Cs$_{3}$Bi$_{3}$S$_{3}$TeSe$_{2}$ (space group Cm, #8) was studied in DFT-r2SCAN (remark: doubtful), where its m$_{h}$* (harmonic average over directions) equals 0.768 m_0. Within DFT-r2SCAN, neutral V$_\text{Pt}$ (next to 4 Pt, 7 Zn and 1 Zr) in ZrPt$_{6}$Zn$_{5}$ (space group C2/m, #12) (36 atoms/cell) is found to have a mean outward relaxation of the nearest neighbours around the defect of -0.042 Å and a largest displacement magnitude among host-lattice atoms of 0.120 Å. TiCo (space group Pnma) was studied in DFT (LDA) (remark: doubtful: it includes the strain energy of another functional's geometry), where its heat of formation equals -0.40 eV/atom. Experiment gives TiCo (Pm-3m) a formation enthalpy of -82.6 kJ/mol (298 K, direct synthesis calorimetry). Within vdW-DF2, BaAgF$_{5}$ (space group P$\bar{1}$, #2) (remark: doubtful) is found to have a m$_{e}$* of 3.78 m_0. A (111) slab of CrRh$_{3}$ (space group Pm$\bar{3}$m, #221) (t$_{film}$ = 6.5 Å) was studied in DFT-PBEsol, where its surface formation energy equals 2.55 J m⁻². Within DFT (LDA), VReMoO$_{8}$ (space group P3m1, #156) is found to have a magnetic moment of 0.17 μ_B/atom. Within DSH, ScBiO$_{3}$ (space group P$\bar{1}$, #2) is found to have a calculated largest eigenvalue gap in the neighborhood of the Fermi level of 3.832 eV and a calculated electronic gap between occupied and empty levels of 3.832 eV. Within DFT-r2SCAN, Ca$_{4}$Pt$_{2}$Pd (space group R$\bar{3}$m, #166) is found to have a density of states N(E) averaged over approximately E$_{F}$ ± 0.2 eV of 0.294 states/eV per atom. Bi substituting for Se (site 1 of 4) in NbWSe2Te2 (space group Cm) (12.5% Bi) was studied in rVV10 (remark: doubtful: the cells may differ in a second way, such as a distortion that only some of them made, so their differences needn't come from the stated change), where its density of states N(E) averaged over approximately E$_{F}$ ± 0.4 eV equals 0.589 states/eV per atom. NiPdCuSn (space group F-43m) was studied in SCAN+rVV10 (remark: doubtful: it includes the strain energy of another functional's geometry), where its energy relative to the composition-weighted average of Ni$_{2}$CuSn and Pd$_{2}$CuSn in their Fm$\bar{3}$m forms equals 45.08 meV per atom. Within r2SCAN+rVV10, a (001) slab of Ba$_{4}$PdAu (space group C2/c, #15) (t$_{film}$ = 12.7 Å) is found to have a surface formation energy of 0.42 J m⁻². A (001) slab of Au$_{2}$Ag$_{3}$ (space group C2/m, #12) (t$_{film}$ = 13.6 Å) was studied in vdW-DF-cx (remark: doubtful: it includes the strain energy of another functional's geometry), where its surface formation energy equals 1.48 J m⁻².